Simulation summary

formula; symmetry; case; theory; remark; highest zone-center phonon frequency [cm-1]; measured
tetragonal TeZn; I4/m, #87; -; r2SCAN meta-GGA; without LO-TO splitting; 207; TeZn (zinc blende, F-43m): highest zone-centre phonon = 177 cm⁻¹ (single crystal, 300 K, off-resonance Raman)
tetragonal Ge2W; I4/mmm, #139; -0.75% uniaxial strain along [100]; PET-OMAD-S (machine-learned potential); without LO-TO splitting; 259; -
monoclinic ordered ZnGa0.5Al0.5; C2/m, #12; at 4 GPa; r2SCAN meta-GGA; without LO-TO splitting; 287; -
rhombohedral ordered GaP0.4As0.4Sb0.2; R3m, #160; at 3 GPa; r2SCAN meta-GGA; without LO-TO splitting; 387; -
orthorhombic ordered In0.6Ga0.4P0.8As0.2; Imm2, #44; -; r2SCAN meta-GGA; without LO-TO splitting; 351; -
rhombohedral AuGaS2; R-3m, #166; -; DFT (PBEsol); without LO-TO splitting; 441; -
delafossite CuLaO2; R-3m, #166; +2.4% biaxial strain in the (0001) plane, other dimensions held; r2SCAN meta-GGA; without LO-TO splitting; 627; unstrained CuLaO2 (3-layer polytype, R-3m): highest zone-centre phonon = 652 cm⁻¹ (powder, Raman)
monoclinic CGeSiSn; Cc, #9; at 2.5 GPa; DFT (PBEsol); without LO-TO splitting; 768; -